r²SCAN+U run on Zn2FeInO5 in P63/mmc finished: maximum on-site magnetic moment = 3.80 μB, net magnetization = 0.00 T, E(lowest non-FM order) − E(FM) = -204 meV per magnetic atom
r2SCAN run on triclinic cerium yttrium oxide Ce₃Y₄O₁₂ in P1 finished: mass per unit volume = 5.86 g/cm³, decomposition energy (negative if stable) = 22 meV/atom, atomisation energy per atom = 7.07 eV per atom
r²SCAN+rVV10 run on monoclinic MnI₂·2H₂O in C2/m finished: maximum on-site magnetic moment = 4.10 μB, net magnetization = 0.00 T, E(lowest non-FM order) − E(FM) = -5 meV per magnetic atom
r²SCAN+rVV10 run on rhombohedral ordered Sr₀.₇₅Ca₀.₂₅O in R3̄m finished: mass per unit volume = 4.72 g/cm³, decomposition energy (negative if stable) = 21 meV/atom, atomisation energy per atom = 5.51 eV per atom
r2SCAN run on orthorhombic niobium iron hydride NbFeH₃ in Cmcm finished: formation enthalpy = -0.09 eV per atom
r2SCAN run on La2Bi in I4/mmm finished: calculated bandgap energy = 0.00 eV
r2SCAN run on tetragonal scandium iron phosphide ScFe₂P₂ in I4/mmm finished: V/N = 12.6 A^3/atom
r2SCAN run on tetragonal Mg₂MnBN₃ in P4/mmm finished: formation enthalpy = -0.80 eV per atom
PBE run on tetragonal zirconium titanium oxide ZrTi₂O₆ in P4₂/mnm finished: net magnetic moment μ = 0.00 μB/atom
HSE06 run on NaYbW2O8 in I-4 finished: calculated bandgap energy = 4.27 eV
r²SCAN+rVV10 run on La2BiSb in R-3m finished: V/N = 35.6 A^3/atom
r2SCAN run on orthorhombic palladium chromium oxide PdCrO₄ in Pmn2₁ finished: formation enthalpy = -1.25 eV per atom
r2SCAN run on triclinic potassium beryllium hydride K₂Be₅H₁₂ in P1 finished: mass per unit volume = 1.15 g/cm³, decomposition energy (negative if stable) = 0 meV/atom, atomisation energy per atom = 2.76 eV per atom
PBE run on cubic lutetium magnesium sulfide Lu₂MgS₄ in Fd3̄m finished: V/N = 23.8 A^3/atom; vs experiment: volume = 23.44 Å³/atom (diffraction)
r2SCAN run on monoclinic Ti₂N₂ICl in P2₁/m finished: mass per unit volume = 3.95 g/cm³, decomposition energy (negative if stable) = 12 meV/atom, atomisation energy per atom = 5.15 eV per atom, N(E_F) = 0.02 per eV per atom
r2SCAN run on hexagonal lutetium cobalt boride LuCo₃B₂ in P6/mmm, no spin finished: V/N = 10.4 A^3/atom; vs experiment: LuCo3B2 (P6/mmm): volume = 10.77 Å³/atom (diffraction)